[r2SCAN+rVV10] tetragonal AsHgLaO (P4/nmm, #129): hole eff. mass (directional harmonic avg.) = 0.294 m₀
[vdW-DF2] cubic CaF₆Ge (Fm-3m, #225): volume = 17.6 Å3/atom
[DD-r2SCANH+SOC] monoclinic Cl₄NaOV (C2, #5), using the NaTaOCl₄ cell parameters: calculated smallest direct gap = 3.392 eV
[PBEsol] herzenbergite (SSn), ε_[001] = -2%, uniaxial (remark: doubtful: it relaxed to a cell whose proportions differ from the given one's by over 8%): volume = 23.3 Å3/atom; vs experimental value: unstrained SSn (Pnma): volume 24.19 Å³/atom (diffraction)
[r2SCAN] rhombohedral Au₃Bi₂KRb₂ (R-3m, #166), at a pressure of 2 GPa (remark: doubtful): total (electronic + ionic) dielectric constant = 17.9
[PET-MAD-S 1.6 (machine-learned potential)] tetragonal Cu₂Hf₃Rh₄Zr₃ (I4/mmm, #139): ΔHf = -0.60 eV per atom
[OFR2] tetragonal Ag₄SbSn (P4mm, #99): volume = 20.2 Å3/atom
[MACE-MPA-0 (machine-learned potential)] rhombohedral BGaP₂ (R3m, #160): elastic stiffness c44 = 44.42 GPa, Poisson's ratio νH in the Hill approximation = 0.292, empirical Vickers hardness estimate = 6.958 GPa, polycrystalline longitudinal sound velocity = 6.481 km/s, transverse acoustic velocity vT in polycrystalline form = 3.513 km/s, θD from elastic constants = 464.7 K